Simulation summary

| Compound | Space group | System | measured | Functional | Volume [Å³ per atom] |
|---|---|---|---|---|---|
| InScO3 | R32 | - | - | GGA-PBE | 12.6 |
| As4 La3 Pd3 | I-43d, No. 220 | - | - | MACE-MPA-0 (machine-learned potential) | 22.9 |
| Al5 Co2 | C2/m, No. 12 | +1.6% biaxial strain in the (100) plane | unstrained Al5 Co2 (P63/mmc): volume = 13.67 Å³/atom (diffraction) | LDA | 13.4 |
| Au2MnSnS4 | I-42m | - | - | MACE-MPA-0 (machine-learned potential) | 22.9 |
| SnSiO4 | P2 | -1% uniaxial strain along [010] | - | r²SCAN | 13.9 |
| Co1 Ni4 Pd2 Pt1 | P4mm, No. 99 | - | - | PET-OMat-S (machine-learned potential) | 12.6 |
| Mg1 O8 Ta2 Zr1 | P2, No. 3 | - | - | MACE-MPA-0 (machine-learned potential) | 12.0 |
| Hg1 Pb1 S1 Se1 | Pmm2, No. 25 | - | - | LDA | 30.5 |
| BaSrSn2S6 | P-6m2 | - | - | MACE-MPA-0 (machine-learned potential) | 26.1 |
| Li1 O2 Rh1 | R-3m, No. 166 | - | - | WC | 11.8 |
| wurtzite AlP | - | - | - | GFN1-xTB (tight binding) | 21.5 |
| Al2 Pt1 Rh1 | P4/mmm, No. 123 | -1.5% biaxial strain in the (001) plane | - | GGA-PBEsol | 13.5 |